{"formula": "cubic BiK3", "case": "+2% axial strain along [110] at fixed cross-section", "xc": "SevenNet-l3i5+D3(BJ) (machine-learned potential)", "E_strain [meV atom⁻¹]": 1.406, "σ (uniaxial, tension positive) [GPa]": 0.564}
{"formula": "HgCsBr3", "sg": "Pm-3m", "experimental value": "volume = 38.42 Å³/atom (diffraction)", "xc": "PET-OMat-S (machine-learned potential)", "average volume per atom [Å^3/atom]": 36.8}
{"formula": "Pb2HfNbO6", "sg": "P4/mmm", "case": "-0.75% biaxial strain in the (001) plane", "xc": "PBEsol", "remark": "doubtful", "E_strain [meV atom⁻¹]": 1.966}
{"formula": "MnCuAg2", "sg": "P4/mmm", "xc": "MACE-MPA-0 (machine-learned potential)", "remark": "not the ground state", "lowest optical phonon frequency at Γ (imaginary shown as negative) [1/cm]": 92.34}
{"formula": "CoB", "sg": "Pnma", "case": "under biaxial strain of -0.75% in the (001) plane", "xc": "rev-vdW-DF2", "remark": "doubtful", "mean density of states in a window of roughly ±0.2 eV centred on EF [states/eV per atom]": 0.161}
{"formula": "Co2Fe2N", "sg": "P4/mmm", "case": "under biaxial strain of -1.6% in the (001) plane", "xc": "LDA", "mean density of states in a window of roughly ±0.2 eV centred on EF [states/eV per atom]": 1.135, "spin polarisation near the Fermi level [%]": -23.65, "largest single-site spin moment (m_max) [μB]": 1.988}
{"formula": "Sn4Ni3", "sg": "C2/m", "case": "(001)-plane biaxial strain: +1.5%, cell clamped out of plane", "xc": "PBE", "average nearest-neighbor distance [Å]": 2.634, "d_min(Sn–first shell) [Å]": 2.587, "longest Sn bond length in the first coordination shell [Å]": 3.034}
{"formula": "hexagonal diamond Si", "xc": "MACE-MPA-0 (machine-learned potential)", "lowest optical phonon frequency at Γ (imaginary shown as negative) [1/cm]": 137.0}
{"formula": "rock-salt SnSe", "sg": "Fm-3m", "experimental value": "volume = 27.27 Å³/atom (diffraction)", "xc": "r2SCAN", "average volume per atom [Å^3/atom]": 27.2}
{"formula": "Mo2WZrN4", "sg": "P-3m1", "case": "under biaxial strain of -1.5% in the (11-20) plane", "xc": "PBEsol", "remark": "doubtful: the k-mesh, or the interpolation on it, may be too coarse", "mean density of states in a window of roughly ±0.2 eV centred on EF [states/eV per atom]": 0.394}
{"formula": "GaIn2ScN4", "sg": "Cmmm", "case": "[001] axis strained uniaxially by +0.75%", "xc": "PBE", "E_strain [meV atom⁻¹]": 0.332, "σ (uniaxial, tension positive) [GPa]": 1.363}
{"formula": "IrPtSi2", "sg": "Pm", "xc": "WC", "mean density of states in a window of roughly ±0.4 eV centred on EF [states/eV per atom]": 0.168}